Computed values

1. petzite (Ag3AuTe2): G0W0 with spin-orbit coupling calculated E_g 0.37 eV; vs measured: band gap 0.58 eV (cubic petzite, powder, 300 K, UV-Vis-NIR diffuse reflectance)
2. Pb16Ti15RuO48 (No. 107): HSE calculated E_g 2.21 eV
3. Li2Ga3SbO8 (No. 166): DD-r2SCANH with spin-orbit coupling calculated E_g 6.26 eV
4. CaAl2S4 (No. 70): HSE calculated E_g 4.58 eV; vs measured: band gap 4.83 eV (single crystal, 13 K, optical absorption)
5. Sm2GeO2(BO3)2 (No. 15): HSE (remark: 4f levels left out) calculated E_g 6.07 eV
6. Sb7O6F9 (Aem2): HSE calculated E_g 4.06 eV
7. Pb2TeSe (R-3m): HSE calculated E_g 0.95 eV; vs measured: PbSe0.5Te0.5 (alloy, Fm-3m): band gap 0.3 eV (300 K, optical gap)
8. Sr16OsV7O32 (No. 47): r2SCAN+U calculated E_g 0.20 eV
9. HfHS (R-3m): r2SCAN+rVV10 calculated E_g 0.00 eV
10. CuCd2GaS4 (I-42m): HSE calculated E_g 1.91 eV
11. double perovskite Sr2YTaO6: HSE calculated E_g 5.50 eV; vs measured: optical gap 4.7 eV (at room temperature, from the onset of optical absorption)
12. LiGdMo2O8 (No. 82): r²SCAN calculated E_g 3.59 eV
13. Ba3P4 (No. 43): r2SCAN+rVV10 calculated E_g 0.66 eV
14. NbS2ICl (No. 2): HSE calculated E_g 2.31 eV
15. Cu8Ge8O7N8S (No. 8): r2SCANh calculated E_g 2.08 eV
16. ordered LaSe1.75S0.25 (No. 1): G0W0 with spin-orbit coupling calculated E_g 0.76 eV
17. FeTiTaO6 (No. 102): HSE calculated E_g 3.47 eV
18. BaSrZrSnO6 (F-43m): HSE calculated E_g 6.11 eV
19. Na4TeO5 (No. 2): r2SCANh calculated E_g 3.91 eV
20. KCu3Te2 (No. 12): r²SCAN calculated E_g 0.88 eV
21. Gd2OsAg (Fm-3m): r²SCAN calculated E_g 0.00 eV
22. B2C18O4F12 (No. 14): r2SCAN+rVV10 calculated E_g 1.33 eV
23. CuCd2GaSe4 (No. 121): DD-r2SCANH with spin-orbit coupling calculated E_g 1.27 eV
24. Mg4Ag5In (No. 123): r²SCAN calculated E_g 0.00 eV